Computed values

When HfSn2S5Se (Cm, monoclinic) is calculated with r²SCAN+D3(BJ)+SOC (remark: doubtful: it includes the strain energy of another functional's geometry), the formation enthalpy is -0.9 eV per atom.

Measurements on the (110) surface of InSb (F-43m) find an electron affinity of 4.59 eV (single crystal, (110) face, photoelectric threshold minus gap). We ran revPBE on the (110) surface of zinc-blende InSb (F-43m) (9.2 Å film) and found that its E_vac − E_CBM is 3.5 eV.

In the lab, MgGeN2 (Pna21) shows a band gap of 4.28 eV (film, optical transmittance). When the orthorhombic MgGeN2(100) surface (11.0 Å film) is calculated with AM05, the calculated direct gap E_g,dir is 1.486 eV.

We ran RPBE on the (100) surface of WP2 (C2/m) (11.1 Å film) (remark: doubtful: it includes the strain energy of another functional's geometry) and found that its surface energy σ is 1.3 J/m^2.

When HgZnS2 (Cm, monoclinic) is calculated with MACE-MPA-0+D3(BJ) (machine-learned potential), the polycrystalline shear modulus in the Voigt-Reuss-Hill approximation is 20.26 GPa, the Hill-averaged Young's modulus is 55.19 GPa and the ν_H is 0.362.

When a neutral Ti vacancy defect (Vac_{Ti}) (site 2 of 2) in Ti2SiGe (Pmmm, orthorhombic) (under -1.2% of biaxial strain in the (100) plane (on the ordered crystal's own axes), 32-atom cell) is calculated with r2SCAN, the average DOS within approximately ±0.4 eV of the Fermi level is 0.609 states/eV per atom.

We ran PBEsol on Au on the Ni site (Au_{Ni}) (site 2 of 2) in Ni2Si (Pnma, orthorhombic) (6.25% Au) and found that its average DOS within approximately ±0.4 eV of the Fermi level is 0.417 states/eV per atom.

When MnS (R-3m, rhombohedral) is calculated with PBEsol, the a-axis length is 3.575 Å and the length of lattice vector c is 8.653 Å.

When GeSc2Se2Te2 (Imm2, orthorhombic) is calculated with PET-OMAD-S (machine-learned potential), the formation enthalpy is -1.0 eV per atom.

In the lab, SiO2 (Cc) shows a volume of 14.65 Å³/atom (diffraction). When SiO2 (Cc, monoclinic) is calculated with non-SCC DFTB (tight binding), the volume per atom is 14 A^3/atom.

When the KO3Br(11-20) surface (R3m, rhombohedral) (12.1 Å film) is calculated with PBE, the calculated E_gap is 4.2 eV.

We ran PBE+D3(BJ) on NaH4N3C3O4 (P-1, triclinic) and found that its formation enthalpy is -0.9 eV per atom.

When neutral Sn on the Te site (Sn_{Te}) (site 1 of 3) in SnPtS2Te2 (Cm, monoclinic) (24-atom cell, from the pure elements) is calculated with PBEsol, the energy of formation is 0.2 eV.

We ran LDA on IrO2 (Pa-3) and found that its average DOS within approximately ±0.4 eV of the Fermi level is 0.618 states/eV per atom.

We ran PBEsol on a neutral Ga-on-As antisite (next to 1 Ga and 3 In) in In4Ga3As7 (P1) (28-atom cell) and found that its average outward movement of the atoms coordinating the defect site is -0.028 Å and its maximum change in position of a host atom is 0.137 Å.

When a neutral Zr vacancy in ZrN (P63/mmc) (36-atom cell, Zr-rich) is calculated with PET-OMAD-S (machine-learned potential), the energy of formation is 5.3 eV.